Computed values

Calculations on MgSiO3 ilmenite with r2SCAN yield an ε_∞ (r2SCAN) of 3.00. Experimentally, MgSiO3 (Pbca) has an electronic permittivity of 2.66 (along c, 60 K, polarised infrared reflectance). With r2SCAN, we obtain for LaVN3 [C2/m] an ε_∞ (r2SCAN) of 14.01. With r2SCAN, we obtain for cubic MgNiF6 [Fm-3m] an ε_∞ (r2SCAN) of 2.59. With r2SCAN, we obtain for CuGa3As2Se2 [P-4m2] an ε_∞ (r2SCAN) of 11.16. Calculations on rhombohedral Zn4SeS3 [R3m] with r2SCAN yield an ε_∞ (r2SCAN) of 5.67. With r2SCAN, we obtain for orthorhombic RbCuO2 [Cmcm] an ε_∞ (r2SCAN) of 3.59. Calculations on monoclinic Sr2GeO4 [P2_1/c] with r2SCAN yield an ε_∞ (r2SCAN) of 3.22. With r2SCAN, we obtain for orthorhombic ScInS3 [Cmc2_1] an ε_∞ (r2SCAN) of 6.19. With r2SCAN, we obtain for K2Mg2Be3F12 [P213] an ε_∞ (r2SCAN) of 1.86. With r2SCAN, we obtain for orthorhombic Ca2ZrO4 [Pbam] an ε_∞ (r2SCAN) of 3.84. With r2SCAN, we obtain for triclinic YWN2 [P-1] an ε_∞ (r2SCAN) of 21.65. With r2SCAN, we obtain for trigonal SrSiTeO6 [P312] an ε_∞ (r2SCAN) of 3.13.